First-principles data

With r²SCAN+U+rVV10, we obtain for silver molybdenum oxide (Ag2MoO4) [Fd-3m, cubic] a calculated band gap of 2.3 eV. Experimentally, Ag2MoO4 (Fd-3m) has an optical gap of 3.38 eV (the highest of five samples, the lowest being 3.30 eV, at an unstated temperature, by diffuse reflectance, on a powder).
Calculations on Mg2ZnSeS2 [Cmc21] with r²SCAN+rVV10 yield a binding energy of a hydrogen-like donor of 69.7 meV, an orbital radius of a hydrogen-like donor of 14.5 Å and a static permittivity that screens a point charge of 7.1.
With r²SCAN+U, we obtain for nickel manganese oxide (Ni2Mn3O8) [R-3m, rhombohedral] a bulk modulus of 122 GPa.
Calculations on the (001) surface plane of perovskite CaNbO3 with r²SCAN yield a work function of 2.8 eV.
With r²SCAN, we obtain for the (213) surface plane of Sc4CoRu3 intermetallic [I4/mmm, tetragonal] a surface energy of 2.0 J/m2.
Calculations on the (110) surface of Cr [Im-3m] with r²SCAN yield a surface energy of 2.8 J/m2. In the lab, Cr (Im-3m) shows a mean surface energy of 2.3 J/m² (solid-vapor, at the melting point).
Calculations on double perovskite Ba2MnWO6 [Fm-3m] (start: HSE06) with DFT (HSE06) yield a band gap of the HSE06 run from which G0W0 starts of 3.27 eV.
With r²SCAN, we obtain for the (110) surface plane of Mg2MnGa3 intermetallic [Cmcm, orthorhombic] a work function of 3.9 eV.